First-principles data

Calculations on Cu4Mg2SiGeS8 (space group Amm2) with DFT (r2SCAN) yield an atomic volume of 19 Å³ per atom.
With DFT (r2SCAN), we obtain for HgMg2Zn2SeTe4 (space group Cm) ((010) plane strained biaxially by +1%) an atomic volume of 31 Å³ per atom.
With PET-MAD-S 1.6 (machine-learned potential), we obtain for VHf2TaSi4 (space group Pmmm) (under 12 GPa pressure) an atomic volume of 15 Å³ per atom.
With rMS-RPBEl, we obtain for LaN2 (space group Fm-3m) an atomic volume of 17 Å³ per atom.
Calculations on ZnSnO3 (space group R32) with DFT-LDA yield an atomic volume of 11 Å³ per atom.
With DFT (r2SCAN), we obtain for Na4SrCS (space group P-6m2) an atomic volume of 23 Å³ per atom.
Calculations on NaYSSe (space group R3m) with PBE0 yield an atomic volume of 24 Å³ per atom.
With DFT (r2SCAN), we obtain for RbAlAsH (space group P63mc) an atomic volume of 23 Å³ per atom.
With MACE-MPA-0 (machine-learned potential), we obtain for RhSnTe (space group P21/c) ((010) plane strained biaxially by -3%) an atomic volume of 22 Å³ per atom.
Calculations on CaCdOS (space group P63mc) (+1.5% uniaxial strain parallel to [0001]) with DFT (PBEsol) yield an atomic volume of 19 Å³ per atom.
Calculations on C16H4F6P2Se2 (space group P-1) (at 6 GPa) with PET-OMAD-S+D3(BJ) (machine-learned potential) (remark: doubtful: it relaxed to a cell whose proportions differ from the given one's by over 8%) yield an atomic volume of 10 Å³ per atom.
With PET-OMat-S (machine-learned potential), we obtain for MnFeCo3PtNi2 (space group P2/m) ((001) plane strained biaxially by +3.6%) an atomic volume of 12 Å³ per atom.
With DFT (r2SCAN), we obtain for BePbN2 (space group I-42d) an atomic volume of 12 Å³ per atom.
With r²SCAN+rVV10, we obtain for Cd2CuC10N4O8H14Cl4 (space group P-1) an atomic volume of 12 Å³ per atom. In experiments on Cd2CuC10N4O8H14Cl4 (P-1), the volume is 12.39 Å³/atom (190 K, diffraction).
With PET-OMAD-S (machine-learned potential), we obtain for Nb2Se3 (space group P21/m) an atomic volume of 20 Å³ per atom. In experiments on it, the volume is 20.02 Å³/atom (diffraction).
Calculations on C10H10Br6IN2P (space group C2/m) (under 1 GPa pressure) with r²SCAN+D3(BJ) yield an atomic volume of 15 Å³ per atom.
Calculations on MgHg7S4Se4 (space group P3m1) with N12 yield an atomic volume of 27 Å³ per atom.
Calculations on AsSe (space group P21/c) (-2% uniaxial strain parallel to [010]) with r²SCAN+D3(BJ) yield an atomic volume of 27 Å³ per atom. Measurements on unstrained AsSe (P21/c) find a volume of 26.63 Å³/atom (diffraction).
With r²SCAN+rVV10, we obtain for ZrTiSe2Te2 (space group P-3m1) an atomic volume of 26 Å³ per atom.
Calculations on GeI3 (space group R-3) ((10-10) plane strained biaxially by -3%) with HSE06+D3 yield an atomic volume of 45 Å³ per atom.
With CAM-B3LYP, we obtain for SC16 GaAs (-4.5% uniaxial strain parallel to [111]) an atomic volume of 21 Å³ per atom. Measurements on unstrained GaAs (F-43m) find a volume of 22.59 Å³/atom (diffraction).
Calculations on HgGaCl4 (space group P-1) with r²SCAN+D3(BJ) yield an atomic volume of 27 Å³ per atom.
Calculations on SnPt3S8 (space group C2/m) ((100) plane strained biaxially by +1.2%) with rev-vdW-DF2 yield an atomic volume of 20 Å³ per atom.
Calculations on Sc4As2Se3 (space group C2/m) (+1.5% uniaxial strain parallel to [010]) with MACE-MPA-0+D3(BJ) (machine-learned potential) yield an atomic volume of 22 Å³ per atom.